Compound & Space group & Case & Functional & Remark & Result & observed \\
\hline
Sc$_{2}$Mn$_{3}$Cd$_{4}$ & Fmmm, No. 69 & - & SevenNet-0 (machine-learned potential) & doubtful: it relaxed to a cell whose proportions differ from the given one's by over 8% & highest Γ-point phonon frequency of the simulation cell 199.6 cm⁻¹ & - \\
Mg$_{2}$Pt & I4/mcm, No. 140 & Mn-on-Mg substitution, substituted fraction x = 1/16 & r2SCAN & - & lattice parameter along the a axis 6.304 angstrom; cell length c 5.628 angstrom; mean distance between the dopant and its 4 nearest neighbours 2.676 angstrom; relative change in mean atomic volume -0.679 % & - \\
Cs$_{3}$KAu$_{2}$P$_{2}$ & Pm, No. 6 & neutral F interstitial, supercell of 32 atoms & PBEsol & doubtful: the moment doesn't fit the electron count, so bands are partly filled on this k-mesh & net spin magnetic moment per cell 0.752 Bohr magnetons; maximum site-projected spin moment 0.151 Bohr magnetons & - \\
BaLaCuS$_{3}$ & Pnma, No. 62 & Cd-on-Cu substitution, substituted fraction x = 1/8 & AM05 & doubtful: it includes the strain energy of another functional's geometry & ΔE$_{sub}$ 0.9 eV & - \\
ZrPd$_{2}$In & - & film, in (110) orientation,, roughly 9 Å in thickness, outermost In sites occupied by Mg & r2SCAN & - & density of electronic states g(E) within roughly 0.2 eV on either side of the Fermi level 0.615 states/eV per atom & - \\
Rb$_{5}$AgAs$_{2}$ & R$\bar{3}$m, No. 166 & Se-on-As substitution, substituted fraction x = 1/8 & r2SCAN & doubtful & ΔE$_{sub}$ -0.5 eV & - \\
Sr$_{2}$CrNbO$_{6}$ & C2/m, No. 12 & - & r2SCAN & not the ground state & lattice parameter along the a axis 9.647 angstrom; unit-cell parameter b 5.568 angstrom; cell length c 5.589 angstrom & - \\
NbMo$_{7}$ & R$\bar{3}$m, No. 166 & neutral Mo-on-Nb antisite defect, Mo-rich environment, 32 atoms per supercell & r2SCAN+SOC & doubtful: it includes the strain energy of another functional's geometry & defect formation energy 0.0 eV & - \\
Sr$_{3}$ScTi$_{2}$O$_{9}$ & P$\bar{3}$m1, No. 164 & neutral vacancy on the Sr sublattice (site 1 of 2), supercell of 30 atoms & PBEsol & - & density of electronic states g(E) within roughly 0.4 eV on either side of the Fermi level 0.607 states/eV per atom & - \\
NbCr$_{4}$Ga & F$\bar{4}$3m, No. 216 & neutral Cr-on-Ga antisite defect, supercell size: 24 atoms, reference: pure elements & r2SCAN & - & defect formation energy 1.0 eV & - \\
Ca$_{2}$LaNbO$_{6}$ & Pc, No. 7 & Cl-on-O substitution (site 6 of 6), substituted fraction x = 1/24 & r2SCAN & - & net spin magnetic moment per cell 1 Bohr magnetons; maximum site-projected spin moment 0.454 Bohr magnetons & - \\
BeAl$_{6}$P$_{2}$As$_{5}$ & C2, No. 5 & mid pair & HSE06 & doubtful: it includes the strain energy of another functional's geometry & pairwise interaction energy ΔE$_{int}$ (positive = repulsive) -0.176 eV & - \\
AuCu2In4 & - & (100) film, about 11 Å thick (on the ordered crystal's own axes), with Cd for the outermost In & PBEsol & - & E$_{vac}$ − E$_{F}$ 4.1 eV & - \\
TaNi$_{3}$ & P6$_{3}$/mmc, No. 194 & - & HSE06 & - & density of electronic states g(E) within roughly 0.4 eV on either side of the Fermi level 0.314 states/eV per atom & - \\
CoPSe & P213 & (001) surface, 13.8 Å film & r2SCAN & - & mean nearest-neighbour distance 2.247 angstrom; separation of the film's two opposite outermost atomic planes 12.57 angstrom; minimum nearest-neighbour distance 2.136 angstrom & - \\
Pt$_{5}$Cu$_{6}$ & P1, No. 1 & neutral B interstitial, supercell of 33 atoms & BEEF-vdW & - & density of electronic states g(E) within roughly 0.4 eV on either side of the Fermi level 0.561 states/eV per atom & - \\
LaAu$_{2}$AgAl$_{2}$ & P$\bar{3}$m1, No. 164 & (10$\bar{1}$0)-oriented surface, d$_{slab}$ = 11.5 Å & r2SCAN & - & E$_{vac}$ − E$_{F}$ 4.4 eV & - \\
Hf$_{2}$S$_{3}$ & R$\bar{3}$, No. 148 & (11$\bar{2}$0)-oriented surface, d$_{slab}$ = 12.1 Å & HISS & doubtful: it includes the strain energy of another functional's geometry & surface energy 0.8 J m⁻² & - \\
Zr5SnGe2 & Fmmm & Al substituting for Ge, 1 in 8 & r2SCAN & - & density of electronic states g(E) within roughly 0.4 eV on either side of the Fermi level 0.908 states/eV per atom & - \\
Sc$_{3}$P & Pnma, No. 62 & (010)-oriented surface, d$_{slab}$ = 12.4 Å & LDA & - & E$_{vac}$ − E$_{F}$ 3.2 eV & - \\
Ca3Zn9InGa2 & Fmm2 & - & PBEsol & - & theoretical bandgap energy 0.0 eV & - \\
NaLiCaBr$_{4}$ & Cm, No. 8 & - & PET-OMat-S (machine-learned potential) & - & volume 31 A^3/atom & - \\
La5Sb3Br & P63/mcm & neutral Sb vacancy, 36-atom cell, from the pure elements & HSE06 & doubtful: it includes the strain energy of another functional's geometry & defect formation energy 4.4 eV & - \\
CuBS2 & I-42d & Sn substituting for B, 1 in 8 & HSE06 & - & theoretical widest band gap in the vicinity of the Fermi level 1.357 eV; theoretical HOMO-LUMO energy gap ΔE$_{HL}$ 0.000 eV & CuBS2 (I-42d): optical gap = 3.61 eV (at an unstated temperature, by diffuse reflectance, on a powder) \\